Simulation summary

Crystal & Space group & Case & Theory & Result & experimental value \\
\hline
SrCa & Pmmn & 2 + 2 superlattice & revPBE+D3(BJ) & electronic DOS in a window of about ±0.4 eV centered on the Fermi energy 1.165 states/eV per atom & - \\
fcc Li & - & - & r2SCAN+D4 & electronic DOS in a window of about ±0.4 eV centered on the Fermi energy 0.440 states/eV per atom; ħω_p (directional average) 6.941 eV; orientation-averaged ρλ product 9.338 10⁻¹⁶ Ω m² & Li (Im-3m): plasma energy = 6.4 eV (Drude fit to optical data) \\
FePdNiPt & No. 123 & (1,1) superlattice & r²SCAN & electronic DOS in a window of about ±0.4 eV centered on the Fermi energy 0.592 states/eV per atom; spin polarisation near the Fermi level -47.28 %; largest on-site spin moment 3.540 μB & - \\
FeCo2CSn & P4/mmm & - & GGA-PBE & electronic DOS in a window of about ±0.4 eV centered on the Fermi energy 0.796 states/eV per atom; spin polarisation near the Fermi level -12.10 %; largest on-site spin moment 1.274 μB & - \\